Calculated properties

## MnFeP2 in No. 26
r2SCAN meta-GGA results
formation enthalpy: -0.50 eV per atom

## NiAuSn in No. 194
r2SCAN+rVV10 results
formation enthalpy: 0.02 eV per atom

## Ca5GeSi2 in No. 140
r2SCAN meta-GGA results
formation enthalpy: -0.64 eV per atom

## Li3Sc5Se8 in No. 166
r2SCAN+rVV10 results
formation enthalpy: -1.86 eV per atom

## Sc3RhC4 in No. 12
r2SCAN meta-GGA results
formation enthalpy: -0.62 eV per atom

## HfV2O7 in Pa-3
r2SCAN+U results
formation enthalpy: -2.82 eV per atom

## MnFe4 in Fmmm
r2SCAN meta-GGA results
formation enthalpy: 0.09 eV per atom

## Fe4Co8GaSi3 in No. 221
r2SCAN meta-GGA results
formation enthalpy: -0.39 eV per atom

## Cr3Si-type Ti3Pt
r2SCAN meta-GGA results
formation enthalpy: -0.69 eV per atom

## Cu3AlS4 in No. 121
r2SCAN meta-GGA results
formation enthalpy: -0.63 eV per atom

## Ti2NbZn in No. 139
r2SCAN meta-GGA results
formation enthalpy: -0.08 eV per atom

## SrHfO3 in No. 167
r2SCAN0 results
formation enthalpy: -3.69 eV per atom
experimental value: SrHfO3 (Pnma): formation enthalpy -1784 kJ/mol (298 K, Kubaschewski's thermochemical tables)

## Mg2In2Te5 in No. 164
r2SCAN+rVV10 results
formation enthalpy: -0.68 eV per atom

## anatase TiO2
r2SCAN meta-GGA results
formation enthalpy: -3.34 eV per atom
experimental value: formation enthalpy -938.92 kJ/mol (anatase, 298 K)

## Cu2O3 in No. 167
r2SCAN+U results
formation enthalpy: -0.48 eV per atom

## Cd2GeSiP4 in No. 82
r2SCAN+rVV10 results
formation enthalpy: -0.22 eV per atom

## MgHgSeS in No. 160
r2SCAN+rVV10 results
formation enthalpy: -0.88 eV per atom

## wurtzite-derived Mg2PN3
r2SCAN meta-GGA results
formation enthalpy: -1.12 eV per atom

## CuAu-I ordered InGaAs2 in P-4m2
r2SCAN+rVV10 results
formation enthalpy: -0.38 eV per atom

## tetragonal BaO2 in No. 139
r2SCAN meta-GGA results
formation enthalpy: -2.09 eV per atom
experimental value: formation enthalpy -634.3 kJ/mol (single crystal, 298 K)

## FeCo4Ni7 in No. 2
r2SCAN meta-GGA results
formation enthalpy: -0.03 eV per atom

## Ra2HBr2F in No. 129
r2SCAN meta-GGA results
formation enthalpy: -2.48 eV per atom

## Co in No. 225, no spin
r2SCAN meta-GGA results
formation enthalpy: 0.50 eV per atom
experimental value: Co (β, fcc, Fm-3m): formation enthalpy 0.11 kcal/mol (298 K, relative to hexagonal α-Co)

## MnFe4Al3 in P4/mmm
r2SCAN meta-GGA results
formation enthalpy: -0.14 eV per atom

## NaInSe2 in R-3m
r2SCAN meta-GGA results
formation enthalpy: -1.01 eV per atom

## YTe2 in No. 129
r2SCAN+rVV10 results
formation enthalpy: -1.38 eV per atom

## SeS7 in No. 15
r2SCAN+rVV10 results
formation enthalpy: 0.01 eV per atom

## γ-Ni2Zn11
r2SCAN meta-GGA results
formation enthalpy: -0.17 eV per atom

## V5SiB2 in I4/mcm
r2SCAN meta-GGA results
formation enthalpy: -0.76 eV per atom

## BaSe3 in No. 113
r2SCAN+rVV10 results
formation enthalpy: -1.27 eV per atom

## NdFe6Ga6 in No. 71
r2SCAN meta-GGA results
formation enthalpy: -0.24 eV per atom

## Hf4NbSn3 in No. 140
r2SCAN meta-GGA results
formation enthalpy: -0.40 eV per atom